According to r2SCAN, delafossite CuCoO2 (R-3m) has a ρ$_{calc}$ of 6.56 g/cc, a decomposition energy (negative if stable) of -57 meV/atom and an atomization energy per atom of 4.69 eV atom⁻¹.
According to r²SCAN+U, monoclinic CoFeVO$_5$ (C2/m) has a calculated band gap of 2.0 eV.
According to r2SCAN, RuS2 (I-4m2) has a volume per atom of 18 A^3/atom. As measured, RuS2 (Pa-3) has a volume of 14.72 Å³/atom (diffraction).
At the r2SCAN level, V2O5 (P-3m1) shows a net magnetic moment μ of 0.0 μB/atom.
According to r2SCAN, cubic MnRhBe$_2$ (Fm$\bar{3}$m) has a volume per atom of 11 A^3/atom.
At the r2SCAN level, trigonal Sr$_2$ScP$_2$Cl (P$\bar{3}$m1) (spin polarisation off) shows a ρ$_{calc}$ of 3.45 g/cc and an atomization energy per atom of 4.39 eV atom⁻¹.
According to r2SCAN, hexagonal Ba$_5$Ga$_5$Sn (P$\bar{6}$m2) has a ρ$_{calc}$ of 5.55 g/cc, a decomposition energy (negative if stable) of 10 meV/atom, an atomization energy per atom of 3.12 eV atom⁻¹ and a DOS at the Fermi level of 0.45 per eV per atom.
According to r²SCAN+U, orthorhombic CoCrO(PO$_4$) (Pnma) has a ΔH$_f$ of -2.2 eV atom⁻¹.
At the r²SCAN+rVV10 level, monoclinic Cs$_4$ThO$_4$ (C2/m) shows a ΔH$_f$ of -2.3 eV atom⁻¹.
At the r²SCAN+rVV10 level, monoclinic Tl$_2$Au$_3$Se$_2$Br (C2/m) shows a volume per atom of 29 A^3/atom.
According to r²SCAN+rVV10, tetragonal GdTcO$_4$Br$_2$ (I$\bar{4}$m2) has a ρ$_{calc}$ of 4.44 g/cc, a decomposition energy (negative if stable) of -60 meV/atom and an atomization energy per atom of 5.16 eV atom⁻¹.
According to r2SCAN, Mn7O8(AsO4) (P-4m2) (remark: the magnetic order is undecided) has a maximum atomic magnetic moment μ$_{max}$ of 3.99 Bohr magnetons, a saturation magnetization of 1.54 T, an abs(P(E$_F$)) of 100 % and a ferromagnetic stabilization energy relative to the lowest competing magnetic order of 0.0 meV per magnetic atom.
According to r2SCAN, CsPbBiF6 (Ima2) has a ΔH$_f$ of -2.6 eV atom⁻¹.
According to r2SCAN, Ge2Sb2Te5 (P3m1) has a ρ$_{calc}$ of 6.07 g/cc and an atomization energy per atom of 2.76 eV atom⁻¹. Experiment gives Ge2Sb2Te5 (trigonal, P-3m1) a density of 6.441 g/cm³ (X-ray density).
At the r2SCAN level, cubic manganese(IV) selenite (Pa$\bar{3}$) shows a ΔH$_f$ of -1.2 eV atom⁻¹.
According to PBEsol, U3Rh4Ge4 (Immm) has a ρ$_{calc}$ of 12.32 g/cc and a DOS at the Fermi level of 1.27 per eV per atom.
According to r2SCAN, the (11-20) surface of Pd2Al2Si (P-3m1) has a surface energy σ of 1.2 J m-2.
According to r²SCAN+U, monoclinic manganese(IV) oxide (P2/m) has a ρ$_{calc}$ of 4.85 g/cc and a decomposition energy (negative if stable) of 17 meV/atom. Experimentally, MnO2 (pyrolusite, P42/mnm) has a density of 5.08 g/cm³.
At the r²SCAN linear response level, Sr2CrRuO6 (Pmma) shows a spin-wave bandwidth (linear response) of 147 meV, a linear-response Curie–Weiss temperature Θ$_{CW}$ of -618 K and a spin-wave speed c from linear-response exchange parameters of 41.9 km s⁻¹.
At the HSE06 level, orthorhombic CsTaSe$_3$ (Cmc2$_1$) shows a calculated minimum direct energy gap of 0.46 eV.
At the r²SCAN+U level, orthorhombic CaCo$_4$O$_5$ (Pnnm) shows a calculated minimum direct energy gap of 1.60 eV.
According to r2SCAN, Ag3CrO4Cl (P4/nmm) has a volume per atom of 16 A^3/atom. Experiment gives it a volume of 16.10 Å³/atom (293 K, diffraction).
At the HSE06 level, trigonal LuAgF$_4$ (P3) shows a volume per atom of 13 A^3/atom.
According to PBE, orthorhombic Rb$_3$IrO$_4$ (Pmn2$_1$) has a volume per atom of 22 A^3/atom.
According to PBE+U linear response, mean field, tetragonal VReF$_6$ (P4/mmm) (transition: Néel) has a mean-field Néel temperature T_N from linear-response theory of 615 K.
According to r²SCAN+U, monoclinic Fe(OH)Cl (Cc) has a ΔH$_f$ of -1.3 eV atom⁻¹.
At the r²SCAN+rVV10 level, triclinic Cs$_2$Ba$_4$I$_9$ (P$\bar{1}$) (remark: the magnetic order is undecided) shows a net magnetic moment μ of 0.1 μB/atom.
According to r²SCAN+U, trigonal LiCdFeF$_6$ (P$\bar{3}$1c) has a maximum atomic magnetic moment μ$_{max}$ of 4.09 Bohr magnetons, a saturation magnetization of 0.00 T and a ferromagnetic stabilization energy relative to the lowest competing magnetic order of -1 meV per magnetic atom.
According to HSE06, tetragonal TlAgTe (P4/nmm) has a calculated minimum direct energy gap of 1.57 eV.
At the r²SCAN+U level, monoclinic Li$_2$Co$_5$O$_8$ (C2/m) shows a ΔH$_f$ of -1.5 eV atom⁻¹.
At the r²SCAN+rVV10 level, cubic ScCo$_2$P (Fm$\bar{3}$m) shows a net magnetic moment μ of 0.5 μB/atom.
At the r²SCAN+rVV10 level, monoclinic NaSrN (C2/m) shows a net magnetic moment μ of 0.0 μB/atom.